First-principles data

formula  space group  theory  volume per atom [Å³/atom]  experiment
NiAgCu2  I4/mmm  DFT-PBEsol  12.4  -
TiNb5Ge3  R3  DFT (r2SCAN)  18.2  -
ordered La3AsSb0.5P0.5Bi  C2/m  MACE-MPA-0 (machine-learned potential)  32.6  -
SrPtGa  P-6m2  DFT (r2SCAN)  24.3  -
Zr2FePd  P4/mmm  DFT (r2SCAN)  17.6  -
Ti2CoNi3Al10  Amm2  MACE-MPA-0 (machine-learned potential)  13.8  -
ordered EuRhAl4Si1.5Ge0.5  I4mm  MACE-MPA-0 (machine-learned potential)  18.2  -
Ca5Pd4Ag  P4/mmm  DFT (r2SCAN)  22.2  -
La3GaO  C2/m  DFT-PBEsol  27.4  -
LaRhPdSi2  I-4m2  DFT (r2SCAN)  17.9  -
AgSn4Se5  I4/m  MACE-MPA-0 (machine-learned potential)  26.0  -
MgZr3Ir2NiGa2  Amm2  DFT (r2SCAN)  17.1  -
SrPtZn  P-6m2  r²SCAN+rVV10  23.2  -
Pd6BBi2  Fm-3m  PET-OMAD-S (machine-learned potential)  16.2  -
CuAgHgSiSe2Te2  Aem2  DFT (r2SCAN)  26.9  -
ordered Al0.1In0.3Ga0.6P  P1  DFT-PBEsol  21.6  -
Co2Ni3PtSi6  Pm  BEEF-vdW  12.1  -
ordered Mg0.4Cd0.6S0.4Se0.6  Cm  hybrid DFT (HSE06)  26.4  -
Pd2PTe3  P-3m1  MACE-MPA-0 (machine-learned potential)  24.3  -
TiWPt2Si4  P2/m  DFT-PBEsol  14.5  -
CaLa2Ni4Ga2  C2/m  DFT-PBEsol  18.7  -
chalcopyrite ZnSnAs2  I-42d  DFT (LDA)  24.9  volume = 25.04 Å³/atom (diffraction)
orthorhombic perovskite LaInO3  -  SevenNet-0 (machine-learned potential)  14.5  volume = 13.97 Å³/atom (295 K, diffraction)
ZrAu2Al2  P4/nmm  DFT-PBEsol  17.9  -